Calculated properties

- Ge: PBE volume 24.1 Å³ per atom [lab value: volume = 22.64 Å³/atom (298 K, diffraction)]
- TiO2(B) (C2/m): PBE volume 12.2 Å³ per atom [lab value: TiO2 (P42/mnm): volume = 10.41 Å³/atom (diffraction)]
- tetragonal ordered Al0.2In0.4Ga0.4P (I-4m2, no. 119): PBE volume 23.0 Å³ per atom
- gamma-AgI: RPBE volume 39.9 Å³ per atom [lab value: volume = 34.31 Å³/atom (diffraction)]
- trigonal Pb3SSeTe (P3m1, no. 156): PBE volume 30.7 Å³ per atom
- rhombohedral LiCo3Fe3Si2Ge2 (R3m, no. 160): PBE volume 12.1 Å³ per atom
- cubic Sc6B2TlSn (Fm-3m, no. 225): PET-OMat-S (machine-learned potential) volume 20.4 Å³ per atom
- AlN (Fm-3m): PBEsol volume 8.3 Å³ per atom [lab value: AlN (P63mc): volume = 10.43 Å³/atom (diffraction)]
- monoclinic InGaO3: PBEsol volume 12.4 Å³ per atom [lab value: InGaO3 (P63/mmc): volume = 11.42 Å³/atom (diffraction)]
- InAs: CHGNet 0.3.0 (machine-learned potential) volume 29.6 Å³ per atom [lab value: volume = 27.79 Å³/atom (diffraction)]
- cubic LuNiP (F-43m, no. 216): PET-OMat-S+D3(BJ) (machine-learned potential) volume 16.0 Å³ per atom
- cubic diamond (C): LDA volume 5.5 Å³ per atom [lab value: volume = 5.67 Å³/atom (323 K, diffraction)]
- orthorhombic ordered Cd0.5Hg0.5Te (Pmc21, no. 26): SevenNet-0 (machine-learned potential) volume 36.7 Å³ per atom
- monoclinic ordered GeS0.5Te0.5 (Cm, no. 8): PET-OMat-S (machine-learned potential) volume 25.0 Å³ per atom
- tetragonal BeTa2 (I4/mcm, no. 140): PBEsol volume 14.5 Å³ per atom
- monoclinic ordered Ga0.75Al0.25N (Pm, no. 6): GFN1-xTB (tight binding) volume 12.8 Å³ per atom